HSE predicts that γ-Li₂BeSiO₄ has a computed minimum vertical gap between the valence and conduction bands of 7.73 eV.
r2SCAN+rVV10 predicts that ZrF4 in I4/mmm has a computed minimum vertical gap between the valence and conduction bands of 5.40 eV.
r²SCAN gives NaCl-type SrO a computed minimum vertical gap between the valence and conduction bands of 3.88 eV. Measurements on it find a smallest direct gap of 5.79 eV (NaCl type, single crystal, 2 K, direct gap at X point).
HSE gives Cs₂InCl₅ in No. 62 a computed minimum vertical gap between the valence and conduction bands of 4.29 eV and a computed band gap with SOC of 4.28 eV.
HSE gives SrMg2Ga2N4 in Cm a computed minimum vertical gap between the valence and conduction bands of 3.01 eV, a theoretical density of 4.78 g cm⁻³ and an E_compound − E_competing phases of -24 meV/atom. When SrMg2Ga2N4 (tetragonal, I4/m) is measured, the density is 4.77 g/cm³ (173 K, calculated from X-ray cell).
HSE predicts that ScInS₃ in No. 36 has a computed minimum vertical gap between the valence and conduction bands of 3.07 eV, a computed band gap with SOC of 2.97 eV, a theoretical density of 3.37 g cm⁻³ and an E_compound − E_competing phases of 30 meV/atom.
HSE gives BaLaAuS₃ in No. 63 a computed minimum vertical gap between the valence and conduction bands of 2.71 eV and a computed band gap with SOC of 2.52 eV.
HSE predicts that OsSbTe in No. 14 has a computed minimum vertical gap between the valence and conduction bands of 1.79 eV.
HSE predicts that orthorhombic MgGeN2 in Pna21 has a computed minimum vertical gap between the valence and conduction bands of 4.18 eV and a computed band gap with SOC of 4.18 eV. In experiments on MgGeN2 (Pna21), the band gap is 4.28 eV (film, optical transmittance).
HSE predicts that NaHSO₄·H₂O in No. 9 has a computed minimum vertical gap between the valence and conduction bands of 7.58 eV.
r2SCAN+rVV10 predicts that Bi₄GeTe₇ in No. 164 has a computed minimum vertical gap between the valence and conduction bands of 0.80 eV. Measurements on Bi4GeTe7 (P-3m1) find a band gap of 0.22 eV (0 K, intrinsic conductivity against temperature).
r2SCAN+U+rVV10 predicts that LiMnI3 in R-3 has a computed minimum vertical gap between the valence and conduction bands of 3.39 eV.
r2SCAN+rVV10 gives Cu₂HfSe₃ in No. 12 a computed minimum vertical gap between the valence and conduction bands of 0.77 eV.
HSE gives CuPt-ordered In₀.₅Ga₀.₅P in No. 160 a computed minimum vertical gap between the valence and conduction bands of 1.49 eV and a computed band gap with SOC of 1.45 eV. In experiments on it, the band gap is 1.8 eV (CuPt-ordered, 298 K, approximate, spontaneously ordered sample) and the band gap is 1.85 eV (CuPt-ordered, 298 K, ordered alloy, smallest gap observed).
HSE predicts that zinc-blende MgSe in No. 216 has a computed minimum vertical gap between the valence and conduction bands of 3.64 eV and a computed band gap with SOC of 3.50 eV. When it is measured, the band gap is 4.05 eV (zinc blende, 300 K) and the band gap is 4.0 eV (zincblende).
HSE predicts that In4As3P in P-43m has a computed minimum vertical gap between the valence and conduction bands of 0.66 eV.